Computed values

Task: estimate the PET-MAD-S 1.6 (machine-learned potential) result for ZnKRb₃P₂ [R3m, no. 160].
Answer: volume per atom 37 Å^3/atom

Task: estimate the PBEsol result for Sc2CuGa2 [C2/m].
Answer: volume per atom 17 Å^3/atom

Task: estimate the PBEsol result for PdCs₂Se₂ [Pbam, no. 55].
Answer: volume per atom 31 Å^3/atom

Q: What does PBEsol give for MnFrBr₃ [P6₃/mmc, no. 194] (remark: not the ground state)?
A: The volume per atom is 32 Å^3/atom.

Task: estimate the MACE-MPA-0 (machine-learned potential) result for Zr₂SbO₂ [Fmmm, no. 69].
Answer: volume per atom 16 Å^3/atom

Q: What does PBEsol give for K₃BP₂ [C2/c, no. 15]?
A: The volume per atom is 28 Å^3/atom.
Measurements on it find a volume of 29.20 Å³/atom (diffraction).

Q: What does PBEsol give for SnAu₂SrS₄ [I222, no. 23]?
A: The volume per atom is 24 Å^3/atom.

Q: What does HSE06 give for Cd4OSe2S [Pc]?
A: The volume per atom is 24 Å^3/atom.

Task: estimate the MACE-MPA-0 (machine-learned potential) result for Ga₆As₄PSb [P1, no. 1].
Answer: volume per atom 24 Å^3/atom

Q: What does PET-MAD-S 1.6 (machine-learned potential) give for Ca₂RhGeSn [C2/m, no. 12]?
A: The volume per atom is 24 Å^3/atom.

Task: estimate the MACE-MPA-0 (machine-learned potential) result for Fe₂TmSi₂ [I4/mmm, no. 139].
Answer: volume per atom 15 Å^3/atom

Q: What does PBEsol give for ScLuY₂O₆ [P2₁/c, no. 14]?
A: The volume per atom is 13 Å^3/atom.

Q: What does PBEsol give for BaMg2Te3 [Immm]?
A: The volume per atom is 32 Å^3/atom.

Q: What does SevenNet-l3i5+D3(BJ) (machine-learned potential) give for orthorhombic zinc germanium dinitride [Pna2₁, no. 33]?
A: The volume per atom is 11 Å^3/atom.
Measurements on it find a volume of 11.40 Å³/atom (diffraction).

Task: estimate the PET-OMat-S (machine-learned potential) result for B2 nickel monoaluminide [Pm3̄m, no. 221].
Answer: volume per atom 12 Å^3/atom
Experimentally, it has a volume of 11.96 Å³/atom (diffraction).

Q: What does HSE06 give for IrSr₃O₆ [C2/m, no. 12]?
A: The volume per atom is 15 Å^3/atom.

Q: What does MEAM (force field) give for Ni₃Mn [R3̄m, no. 166]?
A: The volume per atom is 11 Å^3/atom.
In the lab, Ni3Mn (Pm-3m) shows a volume of 11.60 Å³/atom (diffraction).

Task: estimate the SevenNet-0 (machine-learned potential) result for MnV₂GeN [I4/mcm, no. 140] (remark: doubtful: it relaxed to a cell whose proportions differ from the given one's by over 8%).
Answer: volume per atom 11 Å^3/atom

Task: estimate the PET-OMAD-S (machine-learned potential) result for RuSc₆Se₂ [P6̄2m, no. 189].
Answer: volume per atom 19 Å^3/atom

Q: What does r2SCAN give for HfTi₄Ge₃ [I4/mcm, no. 140]?
A: The volume per atom is 17 Å^3/atom.

Q: What does r2SCAN+rVV10 give for PbCdSn2S4 [Pm]?
A: The volume per atom is 24 Å^3/atom.

Task: estimate the PBEsol result for NpCs₂Br₆ [Fm3̄m, no. 225].
Answer: volume per atom 37 Å^3/atom

Q: What does PET-MAD-S 1.6 (machine-learned potential) give for La2Ir2RhHg [C2/m]?
A: The volume per atom is 20 Å^3/atom.

Task: estimate the r2SCAN result for caesium auride oxide [P6₃/mmc, no. 194].
Answer: volume per atom 38 Å^3/atom
As measured, Cs3AuO (P63/mmc) has a volume of 37.49 Å³/atom (diffraction).

Task: estimate the r2SCAN result for AgCs₅Br₄ [I4/mmm, no. 139].
Answer: volume per atom 50 Å^3/atom

Task: estimate the SG4 result for PtTe2 [P-3m1].
Answer: volume per atom 24 Å^3/atom
In experiments on it, the volume is 24.43 Å³/atom (diffraction).

Q: What does PBEsol give for MgCu2GeS3Se [Cm]?
A: The volume per atom is 20 Å^3/atom.

Task: estimate the HSE06+D3(BJ) result for Hf₂TaS₄Se₂ [Cm, no. 8].
Answer: volume per atom 21 Å^3/atom

Q: What does PET-OMat-S (machine-learned potential) give for BaLaAu2Sn2 [P-3m1]?
A: The volume per atom is 29 Å^3/atom.

Task: estimate the HISS result for ordered YSn₁.₅Si₀.₅ [C222₁, no. 20].
Answer: volume per atom 26 Å^3/atom

Task: estimate the HSE06+D3 result for InGa2Te3 [C2/m].
Answer: volume per atom 33 Å^3/atom

Q: What does r2SCAN give for Cd₃Se₂Te [Fdd2, no. 43]?
A: The volume per atom is 31 Å^3/atom.